ordered HfS0.5Se1.5 (space group P3m1, trigonal), -1.2% uniaxial deformation along [11-20] by PBE+D3(BJ) => E_strain 1.350 meV/atom, σ_uniaxial (tensile > 0) -1.491 GPa
w-boron nitride, biaxial ε∥ = +1.2%, (0001) plane by revPBE+D3 => lowest Γ-point phonon frequency excluding acoustic modes (imaginary reported as negative) 484.3 cm^-1
ZnCr2O4 (space group Fd-3m), -1.2% biaxial strain in the (001) plane by PBEsol (remark: not the ground state) => lowest Γ-point phonon frequency excluding acoustic modes (imaginary reported as negative) 174.4 cm^-1
KCu4S3 (space group P4/mmm) by PBE => mean density of states in a window of roughly ±0.2 eV centred on EF 0.476 states/eV per atom
Pt6STe5 (space group Cm) by PBEsol => shortest S–neighbor distance in the first coordination shell 2.342 Å, first-shell S bond distance (max.) 2.345 Å
Hf2WTiO8 (space group Pm, monoclinic) by PBEsol => magnetic moment 0.1 μB per atom
SrMg2 (space group Fd-3m, cubic) by PET-OMAD-S (machine-learned potential) => ΔEf -0.1 eV per atom [measured: SrMg2 (MgZn2 type (C14), P63/mmc): formation enthalpy = -21.3 kJ/mol, or -0.0737 eV/atom (298 K)]
germanium telluride (GeTe), 2D form, -1% in-plane biaxial strain by PBEsol => calculated bandgap energy 0.4 eV
KCNS (space group Pbcm) by vdW-DF => mean atomic volume 22 Å3/atom [measured: volume = 20.93 Å³/atom (diffraction)]
YGa2N3 (space group P-3m1, trigonal) by PET-MAD-S 1.6 (machine-learned potential) => single-crystal elastic constant C44 92.40 GPa, Hill-averaged Poisson ratio 0.303, speed of sound (longitudinal, polycrystalline) 7.046 km/s, polycrystalline transverse sound velocity 3.748 km/s, Debye temperature from elastic constants 559.8 K
CuSn4 (space group Ccce, orthorhombic), biaxial ε∥ = -1%, (001) plane by RPBE (remark: doubtful) => mean density of states in a window of roughly ±0.2 eV centred on EF 0.442 states/eV per atom
InScGaAlO6 (space group R3, rhombohedral), +1.5% uniaxial deformation along [0001], cell otherwise fixed by PBEsol => mean nearest-neighbour distance 1.962 Å, shortest Ga–neighbor distance in the first coordination shell 1.965 Å, first-shell Ga bond distance (max.) 2.075 Å
AgMg4As3 (space group P-6m2, hexagonal) by PBEsol => ΔEf -0.2 eV per atom
Ti3Ta3Al2C4 (space group P-3m1) by MACE-MPA-0 (machine-learned potential) => ΔEf -0.7 eV per atom
InGaAl2P4 (space group P3m1, trigonal), P3m1 site ordering, fraction of unlike pairs = 30% by GFN1-xTB (tight binding) => E_rel (reference: P3m1 ordering, 40% unlike pairs) 17.46 meV/atom
Nb2CSi (space group Pmmn) by PBE => first-shell Nb bond distance (max.) 2.391 Å